Simulation summary

β-C2O4Zn by r2SCAN => electronic dielectric constant 3.00, ε_ionic 11.4, refr. index 1.73, double refraction 0.226, below-gap reflectance 0.072, optical polarizability 6.94 Å³ per formula unit
trigonal Cr2S3, 300 K by r2SCAN => a-axis lattice thermal conductivity 15 W/(m K), κL along b 15 W/(m K), κL along c 10 W/(m K) [measured: Cr2S3 (phase not stated): thermal conductivity = 2.43 W/(m K)]
Hg2MgS3 in Imm2, holes by r2SCAN + spin-orbit coupling (remark: The undoped crystal's own electrons and holes change the coefficient by 10 μV/K or more up to 10¹⁸ per cm³ at 900 K, and the second set's often at heavier doping and lower temperature too. Those values hang on the gap, and on giving electrons and holes the same relaxation time. r2SCAN usually makes a gap too narrow. HSE06 gives these bands a gap of 1.53 eV) => Seebeck coefficient (1e+18 cm⁻³ doping, 300 K) 523 μV K⁻¹, Seebeck coefficient (1e+19 cm⁻³ doping, 300 K) 328 μV K⁻¹, Seebeck coefficient (1e+20 cm⁻³ doping, 300 K) 162 μV K⁻¹, Seebeck coefficient (1e+21 cm⁻³ doping, 300 K) 66 μV K⁻¹
As2Ca3P in P-62m by r2SCAN+rVV10 => phonon free energy Fph(50 K) 33 meV/atom, phonon free energy Fph(100 K) 30 meV/atom, phonon free energy Fph(200 K) 13 meV/atom, phonon free energy Fph(298 K) -15 meV/atom, phonon free energy Fph(600 K) -143 meV/atom, phonon free energy Fph(1000 K) -371 meV/atom
LaS3Sc in Pnma, holes by HSE06 + spin-orbit coupling => highest power factor normalised by the relaxation time at 300 K with a Seebeck coefficient of magnitude no less than 100 microvolts per K 3.6 ×10¹⁰ W/(m K² s), highest power factor normalised by the relaxation time at 600 K with a Seebeck coefficient of magnitude no less than 100 microvolts per K 17 ×10¹⁰ W/(m K² s)
β-CdP2, 300 K by r2SCAN => a-axis lattice thermal conductivity 8.8 W/(m K), κL along b 8.8 W/(m K), κL along c 7.3 W/(m K) [measured: thermal conductivity = 15 W/(m K) (single crystal, 300 K)]
Cu6SnWS8 in F-43m, at 600 K by r2SCAN => cubic anharmonicity of the forces at classical thermal amplitudes as a percentage of the harmonic term 28, percent 4-phonon contribution to τ⁻¹ of heat-carrying phonons 24, tunnelling contribution as a percentage of thermal conductivity 7
Ag2FeGeSe4 in Pmn21 by r2SCAN => shortest Ge–Se distance 2.38 angstrom, shortest Fe–Se distance 2.40 angstrom, shortest Ag–Se distance 2.61 angstrom
alpha-Al2S4Zn by r2SCAN => rate of change of the top mode's frequency with pressure 7.0 cm-1/GPa, Grüneisen parameter of the highest-frequency mode 1.51, minimum mode Grüneisen parameter γ_min (ω ≥ 50 cm-1) 0.0, K0 95 GPa
FeMg3O8Si2 in Pmc2_1 by r2SCAN+U and HSE06 => elastic modulus c11 249 GPa, elastic modulus c12 79.4 GPa, elastic modulus c13 82.9 GPa, elastic modulus c22 313 GPa, elastic modulus c23 78.2 GPa, elastic modulus c33 192 GPa
Li2PO2N in Cmc21, electrons by r2SCAN + spin-orbit coupling => Seebeck coefficient (1e+18 cm⁻³ doping, 900 K) -572 μV K⁻¹, Seebeck coefficient (1e+19 cm⁻³ doping, 900 K) -375 μV K⁻¹, Seebeck coefficient (1e+20 cm⁻³ doping, 900 K) -190 μV K⁻¹, Seebeck coefficient (1e+21 cm⁻³ doping, 900 K) -90 μV K⁻¹
F12MnSb2 in P-1 by r2SCAN+U+rVV10 => volume 13 Å3/atom [measured: volume = 14.37 Å³/atom (diffraction)]